Simulation summary

compound; space group; functional; remark; result; observed
Ag2GaBS4; I-4; r²SCAN+rVV10; -; computed least direct gap 2.29 eV; -
MgCdZn2Te4; I-4; HSE06 hybrid DFT; -; computed least direct gap 2.23 eV; -
CaBe2P2; P-3m1; HSE06 hybrid DFT; -; "computed least direct gap 2.18 eV; density 2.50 g/cm³; energy above competing phases -118 meV/atom"; -
MgAl2GeN4; I-42m; r²SCANh; -; "computed least direct gap 4.75 eV; computed band gap with spin-orbit coupling 4.74 eV; density 3.92 g/cm³; energy above competing phases 40 meV/atom"; -
lithium hexafluoroniobate; R-3; r2SCAN meta-GGA; -; computed least direct gap 6.15 eV; -
Tl2BiSbTe4; P2/m; HSE06 hybrid DFT; -; "computed least direct gap 0.46 eV; computed band gap with spin-orbit coupling 0.08 eV"; -
mullite-type YMn2O5; -; HSE06 hybrid DFT; -; "computed least direct gap 3.22 eV; density 5.34 g/cm³; energy above competing phases -54 meV/atom"; optical gap = 1.21 eV
lanthanum pentaphosphide; P2_1/m; HSE06 hybrid DFT; -; "computed least direct gap 0.68 eV; computed band gap with spin-orbit coupling 0.61 eV"; -
praseodymium stannate pyrochlore; -; HSE06 hybrid DFT; 4f levels left out; computed least direct gap 4.45 eV; -
luzonite Ga3AlAs4; -; HSE06 hybrid DFT; -; computed least direct gap 1.75 eV; Ga0.75Al0.25As (alloy, F-43m): band gap = 1.81 eV (film, 300 K, direct, reflectivity)
Li3AuNb8O22; P1; r²SCANh; -; "computed least direct gap 2.72 eV; computed band gap with spin-orbit coupling 2.54 eV; density 5.27 g/cm³; energy above competing phases 77 meV/atom"; -
Na3SbSe3; P2_13; HSE06 hybrid DFT; -; computed least direct gap 2.79 eV; -
anatase-type zirconium oxide; -; HSE06 hybrid DFT; -; computed least direct gap 5.78 eV; ZrO2 (monoclinic, P21/c): smallest direct gap = 5.3 eV (electron energy loss spectroscopy)
InGa2AlO6; Cm; HSE06 hybrid DFT; -; "computed least direct gap 4.18 eV; computed band gap with spin-orbit coupling 4.08 eV"; -
BaNiTeO6; P312; HSE06 hybrid DFT; -; computed least direct gap 3.17 eV; -
BCTSe; Ama2; HSE06 hybrid DFT; -; computed least direct gap 1.53 eV; band gap = 1.8 eV
K2Hg3Ge2Se8; Aea2; HSE06 hybrid DFT; -; "computed least direct gap 2.12 eV; computed band gap with spin-orbit coupling 1.64 eV"; -
silver(I) selenide; Pnma; HSE06 hybrid DFT; -; "computed least direct gap 0.28 eV; computed band gap with spin-orbit coupling 0.27 eV; density 7.88 g/cm³; energy above competing phases 27 meV/atom"; Ag2Se (P212121): band gap = 0.2 eV (polycrystal), density = 8 g/cm³
scheelite-type strontium molybdate(VI); -; HSE06 hybrid DFT; -; "computed least direct gap 5.25 eV; computed band gap with spin-orbit coupling 5.24 eV"; -
Ba6Fe8S15; I4/m; HSE06 hybrid DFT; -; computed least direct gap 1.18 eV; -
indium(III) arsenide; -; HSE06 hybrid DFT; -; computed least direct gap 0.43 eV; band gap = 0.36 eV (sphalerite, at Γ)
CsSbS2; P2_1/c; HSE06 hybrid DFT; -; "computed least direct gap 2.72 eV; computed band gap with spin-orbit coupling 2.57 eV"; -
senarmontite (diantimony trioxide); -; HSE06 hybrid DFT; -; "computed least direct gap 4.65 eV; computed band gap with spin-orbit coupling 4.44 eV; density 5.09 g/cm³; energy above competing phases -77 meV/atom"; "band gap = 4.2 eV (senarmontite), density = 5.58 g/cm³ (senarmontite); Sb2O3 (orthorhombic, Pccn): optical gap = 3.3 eV"
InGaAsP; R3m; HSE06 hybrid DFT; -; "computed least direct gap 0.71 eV; computed band gap with spin-orbit coupling 0.59 eV"; -
In5P3S3; Cm; HSE06 hybrid DFT; -; computed least direct gap 1.81 eV; -
Bi2InO4F; P4/mmm; HSE06 hybrid DFT; -; computed least direct gap 2.88 eV; -
beta-SDU; -; HSE06 hybrid DFT; -; computed least direct gap 3.70 eV; -
orthorhombic lanthanum scandium oxide; -; HSE06 hybrid DFT; -; "computed least direct gap 5.85 eV; computed band gap with spin-orbit coupling 5.83 eV"; band gap = 6.0 eV (onset of optical conductivity)
TlV4O10; C2/m; r2SCAN meta-GGA; -; computed least direct gap 0.08 eV; -
NaH2As3O9; P-1; r²SCAN+rVV10; -; computed least direct gap 3.82 eV; -
SrAu2F8; I422; HSE06 hybrid DFT; -; computed least direct gap 4.41 eV; -
TbVO4; I41/amd; HSE06 hybrid DFT; 4f levels left out; "computed least direct gap 4.49 eV; computed band gap with spin-orbit coupling 4.49 eV"; -